Simulation summary

Compound & Symmetry & Case & Functional & Remark & Result & expt. \\
\hline
InGaBAlAs$_{4}$ & #6 & on the lattice of InGaBAlP4 & HSE12s & - & calculated bandgap 0.73 eV & - \\
Y-Zr-Al compound YZr$_{3}$Al$_{8}$ & #160 & - & MACE-MPA-0 (machine-learned potential) & - & polycrystalline shear modulus in the Voigt-Reuss-Hill approximation 77.58 GPa; E$_{VRH}$ 191.8 GPa; second-order elastic constant C$_{11}$ 224.7 GPa; second-order elastic constant C$_{12}$ 70.07 GPa; second-order elastic constant C$_{13}$ 68.54 GPa; second-order elastic constant C$_{33}$ 225.9 GPa & - \\
HfGe & Cmcm & - & optB88-vdW & doubtful & ⟨v$_{F}$⟩ 4.288 10⁵ m/s & - \\
Cd-Ti-Ta compound CdTiTa & #129 & - & DFT-PBEsol & - & atomic volume 18.1 A^3/atom & - \\
ordered GaSb$_{0.4}$As$_{0.6}$ & #119 & - & DFT-PBEsol & - & calculated bandgap 0.00 eV & GaSb0.4As0.6 (alloy, F-43m): band gap = 0.95 eV (298 K, E0 transition; flash-evaporated films and bulk samples, optical measurement) \\
Tl$_{3}$VSe$_{2}$S$_{2}$ & #42 & - & DFT-r2SCAN & - & density ρ 6.413 g/cc; mean nearest-neighbour (NN) spacing 2.531 Å; lattice constant a 10.63 Å; unit-cell parameter b 11.15 Å; c lattice constant 7.742 Å; avg. NN distance (S) 2.143 Å & - \\
B$_{2}$NP & #115 & - & DFT-PBEsol & doubtful: the gap is so narrow that the bands may be inverted & m$_{h}$* (harmonic average over directions) 0.243 mₑ & - \\
Mg$_{2}$Be$_{3}$S$_{2}$Se$_{3}$ & #160 & - & DFT-PBEsol & without LO-TO splitting & highest-frequency Γ mode without LO–TO splitting 605 cm-1 & - \\
magnesium cadmium mercury telluride MgCd$_{2}$Hg$_{2}$Te$_{5}$ & #160 & - & DFT-r2SCAN & - & calculated bandgap 0.44 eV & - \\
Mo-Pd compound MoPd & #51 & - & HISS & - & atomic volume 14.7 A^3/atom & - \\
Pt2IrGe & Fmmm & - & DFT-HSE06 & - & calculated bandgap 0.00 eV & - \\
lanthanum yttrium vanadium oxide LaYV$_{2}$O$_{8}$ & #119 & - & DFT (LDA) & - & formation energy -3.34 eV per atom & - \\
ordered In$_{0.125}$Ga$_{0.875}$As & #160 & on the lattice of InGa7P8 & HSE12s & - & calculated bandgap 1.41 eV & - \\
barium magnesium zinc selenide Ba$_{6}$MgZnSe$_{8}$ & #155 & - & DFT-r2SCAN & - & effective mass of electrons 0.85 mₑ & - \\
Hg$_{4}$CdSeTe$_{4}$ & #160 & - & r²SCAN+D3(BJ)-ATM & - & atomic volume 33.8 A^3/atom & - \\
NaSbSe$_{2}$ & #166 & -1.5% biaxial strain in the (11-20) plane & DFT-HSE06 & - & atomic volume 25.3 A^3/atom & - \\
Si7C & P-4m2 & -2.4% biaxial strain in the (110) plane & LAK & doubtful: so small a gap may close between the k-points & calculated bandgap 0.04 eV & - \\
SnGe$_{3}$Si$_{8}$ & #156 & - & GFN1-xTB (tight binding) & - & atomic volume 23.3 A^3/atom & - \\
Cu2HgSiS4 & I-42m & - & DFT (LDA) & - & formation energy -0.52 eV per atom & - \\
Cs$_{3}$ClBr$_{2}$ & #164 & - & DD-r²SCANH & - & calculated bandgap 7.46 eV & - \\
BaHfSiO5 & C2/c, monoclinic & - & DFT-r2SCAN & - & density ρ 6.189 g/cc; mean nearest-neighbour (NN) spacing 1.842 Å; lattice constant a 7.037 Å; unit-cell parameter b 9.383 Å; c lattice constant 7.548 Å; β angle of the conventional unit cell 114.1 ° & - \\
Cu3Au-type Ni$_{3}$Sn & - & - & AM05 & - & atomic volume 12.4 A^3/atom & volume = 13.03 Å³/atom (diffraction) \\
Nb$_{4}$B$_{2}$SnS & #187 & - & DFT (LDA) & - & atomic volume 14.7 A^3/atom & - \\
Al$_{7}$P$_{2}$As$_{3}$Sb$_{2}$ & #160 & -1.5% biaxial strain in the (10-10) plane & DFT-HSE06 & - & atomic volume 23.4 A^3/atom & - \\
Sr-Ni-Ag-Zn compound SrNiAgZn & #160 & - & SCAN+rVV10 & - & calculated bandgap 0.00 eV & - \\
lithium scandium tantalum oxide LiSc$_{2}$TaO$_{6}$ & #146 & +2.25% biaxial strain in the (0001) plane & DFT-HSE06 & - & calculated smallest direct gap 5.907 eV; strain energy E$_{s}$ 11.84 meV/atom; half-trace of the in-plane stress tensor (compression negative) 7.093 GPa & - \\
CaZn2Ga2N4 & Cm & - & DFT-PBEsol & - & calculated smallest direct gap 0.960 eV & - \\
AuGaS2 & I-42d & - & DFT-r2SCAN & - & effective mass of electrons 0.08 mₑ & - \\
GeO$_{2}$ (germanium(IV) oxide) & #72 & - & DFT-PBEsol & - & ε$_{s}$ 6.6 & GeO2 (phase not stated): static permittivity = 7.44 (in the basal plane, 298 K, infrared) \\
K$_{2}$HgSiSe$_{4}$ & #121 & +2.4% uniaxial strain along [001] & DFT-r2SCAN & - & lattice constant a 7.995 Å; c lattice constant 7.023 Å; density ρ 4.608 g/cc; mean nearest-neighbour (NN) spacing 2.620 Å; shortest K–X distance (X in the first shell) 3.335 Å; largest K–ligand distance in the first coordination shell 3.997 Å & - \\
ordered In$_{0.5}$Ga$_{0.5}$P & #156 & at 0.5 GPa & GW (G₀W₀@PBE) & - & calculated smallest direct gap 1.305 eV & In0.5Ga0.5P (alloy, F-43m) at ambient pressure: band gap = 1.9 eV (295 K) \\
ZnAlAsS & #160 & - & DFT-r2SCAN & - & formation energy -0.81 eV per atom & - \\